Calculated properties

Mg3RhIr2Sn3 [P-62m], 193Ir Mössbauer spectrum by r²SCAN -> quadrupole splitting (Ir) 1.55 mm/s, field gradient Vzz (Ir) 10.0 ×10²¹ V/m², field gradient's asymmetry (Ir) 0.00
Tl$_{3}$SbS$_{3}$ [#160], V$_{\mathrm{Sb}}$ defect by r²SCAN+rVV10 with HSE06 band edges (remark: further charges may be stable) -> transition level below conduction band (-1/-3) 0.72 eV
zircon (ZrSiO$_{4}$), nearest-neighbor F$_{\mathrm{O}}$–F$_{\mathrm{O}}$ pair by HSE06 -> binding energy (positive if they attract) (F_O(+1) + F_O(+1) → F_O–F_O(+2)) -0.25 eV
Mn2RhSi [I-4m2] by r²SCAN + SOC -> magnetic anisotropy constant 0.073 MJ/m³, magnetic anisotropy energy 0.012 meV per magnetic atom
intermetallic ZrCo$_{2}$Al$_{5}$ [#139] by r²SCAN + SOC -> magnetic anisotropy constant -0.035 MJ/m³
Si/Si$_{0.125}$Ge$_{0.84375}$Sn$_{0.03125}$ interface, coherently strained to (110)-oriented Si by HSE06 + SOC -> hole barrier from the first layer into the second -1.018 eV, calculated first layer's gap 1.123 eV, calculated second layer's gap 0.123 eV
iridium (Ir) [#166] by r²SCAN -> field gradient Vzz (Ir) -0.88 ×10²¹ V/m², field gradient's asymmetry (Ir) 0.00, quadrupole coupling size (Ir) 17.3 MHz, highest NQR line (Ir) 8.66 MHz
dysprosium neptunium nitride Dy$_{2}$NpN$_{4}$ [#55] by r²SCAN (remark: 4f levels left out) -> formation energy with spin-orbit coupling -1.794 eV/atom
Bi2Ge3Te6 [R-3m] by HSE06 + SOC -> undoped Seebeck coefficient (600 K) 156 μV/K, undoped Seebeck coefficient (900 K) 114 μV/K
paratellurite (tellurium dioxide), Sn$_{\mathrm{Te}}$ defect by r²SCAN with HSE06 band edges (remark: further charges may be stable) -> classical barrier to nonradiative capture (hole capture at charge -1) 0.38 eV
Ag2HfF6 [P-62m], O on F's site, site 3f at 0.23 0 0, in the growth that favours it most by r²SCAN with HSE06 band edges (remark: further charges may be stable) -> formation energy with Fermi level at valence band top (charge 0) 1.69 eV
cesium copper mercury chloride Cs$_{3}$CuHg$_{2}$Cl$_{9}$ [#164] by HSE06 -> calculated band gap 1.1 eV
orthorhombic antimony(III) oxide [#56], Fe$_{\mathrm{Sb}}$ defect, growth conditions giving the lowest defect formation energy by r²SCAN with HSE06 band edges (remark: further charges may be stable) -> formation energy with Fermi level at valence band top (charge +1) 0.90 eV, formation energy with Fermi level at valence band top (charge 0) 1.50 eV
Rb$_{2}$SnSb$_{2}$Se$_{6}$ [#147] by r²SCAN+rVV10 shifted to the HSE06 gap -> onset of direct absorption at 10 per μm 2.33 eV
SrRhPtGa2 [I-4m2] by r²SCAN -> field gradient Vzz (Pt) 8.80 ×10²¹ V/m², field gradient's asymmetry (Pt) 0.00
sodium protactinium titanium sulfide Na$_{2}$PaTi$_{2}$S$_{6}$ [#12] by HSE06 -> calculated band gap 0.8 eV
α-germanium, Cu$_{\mathrm{Ge}}$ defect by HSE06 (remark: further charges may be stable) -> transition level above valence band (0/-1) 0.01 eV, transition level below conduction band (0/-1) 0.75 eV, transition level above valence band (-1/-2) 0.50 eV, transition level below conduction band (-1/-2) 0.27 eV; vs lab value: Ge (Fd-3m): defect level above the valence band = 0.04 eV (for Cu, acceptor), defect level below the conduction band = 0.26 eV (for Cu, acceptor), defect level above the valence band = 0.33 eV (for Cu, acceptor, second of three levels), defect level below the conduction band = 0.26 eV (for Cu, substitutional acceptor, 2-/3-, Hall vs temperature)
zinc zirconium niobium oxide ZnZrNb$_{2}$O$_{8}$ [#3], vanadium substituting for zirconium by r²SCAN with HSE06 band edges -> emission width at 300 K (hole capture at charge 0) 0.62 eV
calcium scandate (CaSc$_{2}$O$_{4}$) [#63], O$_{\mathrm{i}}$ defect by r²SCAN with HSE06 band edges -> transition level above valence band (+2/+1) 0.05 eV
intermetallic Ti$_{2}$In$_{5}$ [#127] by r²SCAN -> lowest plasmon 13.05 eV, width of hyperbolic range 0.00 eV
Sr3Ir4Si4 [I-43m], 193Ir Mössbauer spectrum by r²SCAN -> quadrupole splitting (Ir) -0.85 mm/s, field gradient Vzz (Ir) -5.51 ×10²¹ V/m², field gradient's asymmetry (Ir) 0.00
filled skutterudite CeFe4P12 [Im-3], on the r2SCAN structure by G0W0 from HSE06 -> calculated least direct gap 0.74 eV; vs lab value: band gap = 0.13 eV (filled skutterudite, single crystal, fit to activated behaviour)
In$_{0.1875}$Al$_{0.8125}$As$_{0.375}$Sb$_{0.625}$/GaSb interface, coherently strained to (001)-oriented GaSb by HSE06 + SOC -> electron barrier from the first layer into the second -0.369 eV
LiGeBO$_{4}$ [#82], Sb$_{\mathrm{Ge}}$ defect, growth conditions giving the lowest defect formation energy by r²SCAN with HSE06 band edges (remark: further charges may be stable) -> formation energy with Fermi level in mid gap 1.68 eV
hexagonal Mg$_{2}$Ni by r²SCAN -> lowest plasmon 11.46 eV
barium antimonate (BaSb$_{2}$O$_{6}$) [#162], La$_{\mathrm{Ba}}$ defect, growth conditions giving the lowest defect formation energy by r²SCAN with HSE06 band edges (remark: further charges may be stable) -> formation energy with Fermi level at valence band top (charge +1) -3.02 eV, formation energy with Fermi level at valence band top (charge -1) 6.54 eV
sodium barium tantalum oxide NaBa$_{3}$TaO$_{6}$ [#167], La$_{\mathrm{Ba}}$ defect, growth conditions giving the lowest defect formation energy by r²SCAN with HSE06 band edges (remark: further charges may be stable) -> formation energy with Fermi level at valence band top (charge +1) -3.40 eV
monoclinic GeP [C2/m], C on P's site, site 4i at 0.34 0 0.32 by HSE06 -> transition level above valence band (0/-1) 0.33 eV, transition level below conduction band (0/-1) 0.79 eV
Li2B6O9F2 [Cc], electrons by HSE06 + SOC -> Seebeck coefficient at 300 K (doping 1e+21 per cm³) -10 μV/K
RuFeTe4 [P2/m, no. 10] by HSE06 + SOC -> undoped Seebeck coefficient (best conducting, 600 K) 339 μV/K, undoped Seebeck coefficient (best conducting, 900 K) 278 μV/K, undoped Seebeck coefficient (second, 600 K) 146 μV/K, undoped Seebeck coefficient (second, 900 K) 9 μV/K, undoped Seebeck coefficient (third, 600 K) 250 μV/K, undoped Seebeck coefficient (third, 900 K) 226 μV/K
CoN [F-43m] by r²SCAN (remark: The state that began with all its spins parallel has moments of quite other sizes, and lies 37 meV per spin above this order in r2SCAN, which is far less than in the model. So its spins don't follow the model, and none of these values can be relied on) -> Curie Weiss temperature -354 K
iron cobalt silicide Fe$_{3}$Co$_{3}$Si$_{2}$ [#160] by r²SCAN + SOC -> magnetic anisotropy constant 0.029 MJ/m³, magnetic anisotropy energy 0.0026 meV per magnetic atom